Computed values

Within GW (G₀W₀@PBEsol), Ga3P2Sb (I-4m2, no. 119) (biaxial ε∥ = -4.5%, (110) plane) is found to have a theoretical minimum direct band gap of 0.806 eV. In experiments on Ga3P2Sb (alloy, F-43m), the band gap is 1.65 eV (film). WMo2S6 (Cm, no. 8) was studied in HSE06@PBE, where its theoretical minimum direct band gap equals 1.955 eV. rubidium aluminate (RbAlO2) (Fd-3m, no. 227) was studied in HSE06@PBE, where its theoretical minimum direct band gap equals 5.119 eV. Within HSE06, SnGeO4 (Cmmm, no. 65) (biaxial ε∥ = -1.5%, (010) plane) is found to have a theoretical minimum direct band gap of 2.780 eV. Within HSE06@PBE, ferroelectric LiNbO3 (R3c) (started as Cc) is found to have a theoretical minimum direct band gap of 5.484 eV. As measured, it has a smallest direct gap of 4.0 eV (single crystal, 298 K, direct transition). Ge11Si3 (Cm) was studied in PBEsol, where its theoretical minimum direct band gap equals 0.613 eV. hexagonal boron nitride (1.5 GPa) was studied in GW (G₀W₀@PBE), where its theoretical minimum direct band gap equals 4.848 eV. In the lab, BN (hexagonal layered, P63/mmc) shows a smallest direct gap of 6.36 eV (film, 300 K, photocurrent excitation spectroscopy). Within r²SCAN, GaAlPSb (R3m, no. 160) is found to have a theoretical minimum direct band gap of 0.859 eV. HZO (HfZrO4) (Pmmn, no. 59) (8 GPa) was studied in BLYP, where its theoretical minimum direct band gap equals 4.063 eV. InGaP2 (P3m1) (+0.8% uniaxial strain along [0001]) was studied in PBE0@PBE, where its theoretical minimum direct band gap equals 2.236 eV. Experimentally, unstrained Ga0.5In0.5P (alloy, F-43m) has a band gap of 1.85 eV (direct). rocksalt barium selenide was studied in HSE06@PBE, where its theoretical minimum direct band gap equals 3.067 eV. As measured, it has a smallest direct gap of 3.66 eV (NaCl type, single crystal, 2 K, direct gap at X point). silica (SiO2) (C2/c, no. 15) (+0.8% axial strain in the [001] direction) was studied in PBEsol, where its theoretical minimum direct band gap equals 5.662 eV. When unstrained SiO2 (P42/mnm) is measured, the optical gap is 8.75 eV (single crystal, 290 K, optical absorption threshold). WMoO6 (Cmcm, no. 63) (biaxial ε∥ = -4.5%, (001) plane) was studied in PBEsol, where its theoretical minimum direct band gap equals 0.424 eV. Within PBEsol, a sheet of Hf3TiS8 (-2% biaxial strain in its plane) is found to have a theoretical minimum direct band gap of 0.350 eV. YLiOTe (P3m1, no. 156) was studied in PBE0@PBE, where its theoretical minimum direct band gap equals 2.025 eV. Sn4Se5S3 (Cm, no. 8) (ordered Cm structure with 50% unlike-atom pairs) was studied in PBE+D3(BJ), where its theoretical minimum direct band gap equals 0.828 eV.